First-principles data

When VTaSi2 in Cmmm, orthorhombic is calculated with PET-MAD-S 1.6 (machine-learned potential), the enthalpy of formation is -0.21 eV per atom.
When Cd3SSeTe in Cm (Cm order with 57% unlike pairs) is calculated with PET-OMat-S (machine-learned potential), the E_rel (reference: Cm ordering, 71% unlike pairs) is 1.635 meV/atom.
We ran GGA-PBE on Ni4B3 in C2/c, monoclinic ((100) biaxial strain, ε = -1.5%) and found that its longest center-to-vertex distance in the B coordination polyhedron is 2.148 Å and its lattice strain perpendicular to the (100) planes is 1.143 %.
We ran r²SCAN on LiBiMoO6 in Imma, orthorhombic and found that its enthalpy of formation is -1.51 eV per atom.
When elemental selenium (Se) in P3_121, trigonal ((0001) biaxial strain, ε = -0.8%) is calculated with PBE+D3, the E_strained − E_unstrained is 0.710 meV/atom and the mean in-plane stress σ∥ (positive = tensile) is -0.228 GPa.
We ran r²SCAN+D3(BJ) on Sn3S2Se4 in P-3m1, trigonal (ordered P-3m1 structure with 17% unlike-atom pairs) and found that its computed minimum direct energy gap is 1.355 eV.
When Mg3ZnCd2S3Se3 in Cm (-3% uniaxial strain along [010]) is calculated with GLLB-SC, the computed band gap is 3.09 eV.
We ran GGA-PBEsol on ScGaN2 in R-3m, rhombohedral and found that its computed minimum direct energy gap is 2.861 eV.
In experiments on CdTiO3 (Pna21), the volume is 11.03 Å³/atom (diffraction). We ran GGA-PBE on CdTiO3 in R32 and found that its cell volume per atom is 12.3 Å^3/atom.
We ran GGA-PBEsol on CaZrO2I2 in P4mm, tetragonal (remark: doubtful) and found that its direction-averaged hole mass mh (harmonic mean) is 0.681 mₑ.
We ran GGA-PBEsol on KScO2 in I4_1/amd, tetragonal (remark: doubtful) and found that its direction-averaged hole mass mh (harmonic mean) is 2.089 mₑ.
When AlBAs2 in R3m, rhombohedral (uniaxially strained by +3.6% along [1-100]) is calculated with PET-MAD-S 1.6 (machine-learned potential), the cell volume per atom is 18.7 Å^3/atom.
We ran GGA-PBEsol on FeTi2S3Se in Cm and found that its cell length a is 12.32 Å, its lattice constant b is 3.342 Å, its lattice constant c is 5.738 Å, its mass density is 5.123 g/cm³, its average nearest-neighbour interatomic distance is 2.322 Å and its angle between the a and c axes of the conventional cell is 116.3 degrees.
We ran PET-OMat-S (machine-learned potential) on NbAl2 in P6_222, hexagonal and found that its cell volume per atom is 17.0 Å^3/atom.
We ran revPBE on FeCo6Pt in P4/mmm (+1.5% biaxial strain in the (110) plane, other dimensions held) and found that its magnetic moment per atom is 1.62 μ_B/atom.
When Pb5S4Se in R-3m, rhombohedral (uniaxially strained by -0.8% along [1-100]) is calculated with MACE-MPA-0 (machine-learned potential), the cell volume per atom is 27.8 Å^3/atom.
When CuYS2 in I-42d, tetragonal is calculated with PET-MAD-S 1.6 (machine-learned potential), the stiffness matrix element C44 is 10.26 GPa, the isotropic Poisson ratio (VRH) is 0.443, the vL (polycrystal) is 4.461 km/s, the polycrystalline transverse sound velocity is 1.430 km/s and the Debye temperature (elastic) is 170.2 K.
Experiment gives Mg0.5Zn0.5O (alloy) a band gap of 4.5 eV (film, metastable solid solution). When MgZnO2 in P3m1, trigonal (+2% biaxial (0001) strain at constant perpendicular cell length) is calculated with GW (G0W0 from PBE), the computed band gap is 3.24 eV.
When NaBiS2 (alloy, Fm-3m) is measured, the band gap is 1.4 eV (nanostructure, optical absorption). We ran GGA-PBEsol on sodium bismuth disulfide (NaBiS2) in R-3m, rhombohedral (uniaxially strained by +1% along [11-20]) and found that its computed band gap is 1.33 eV.
When Pt7Si4 in Imm2, orthorhombic ((100) biaxial strain, ε = -0.5%) is calculated with GGA-PBEsol, the cell volume per atom is 14.4 Å^3/atom.
We ran Tersoff (force field) on orthorhombic tridymite (silicon(IV) oxide) in C222_1, orthorhombic (uniaxially strained by +1.5% along [010]) and found that its E_strained − E_unstrained is 1.018 meV/atom and its uniaxial stress (+ tensile, − compressive) is 1.417 GPa.
We ran GGA-PBE on Sr2HfZrO6 in P4/mbm, tetragonal ((001) biaxial strain, ε = -1.2%) and found that its cell length a is 5.727 Å, its lattice constant c is 8.419 Å, its mass density is 6.506 g/cm³, its average nearest-neighbour interatomic distance is 2.188 Å, its shortest bond length from Hf to its first coordination sphere is 2.073 Å and its longest center-to-vertex distance in the Hf coordination polyhedron is 2.092 Å.
When Sn2GePb5 in P3m1, trigonal (uniaxially strained by +0.75% along [0001]) is calculated with PET-OMat-S (machine-learned potential), the cell volume per atom is 39.4 Å^3/atom.
When SbSc2BN4 in Cm, monoclinic (5 GPa) is calculated with GGA-PBEsol, the cell volume per atom is 11.4 Å^3/atom.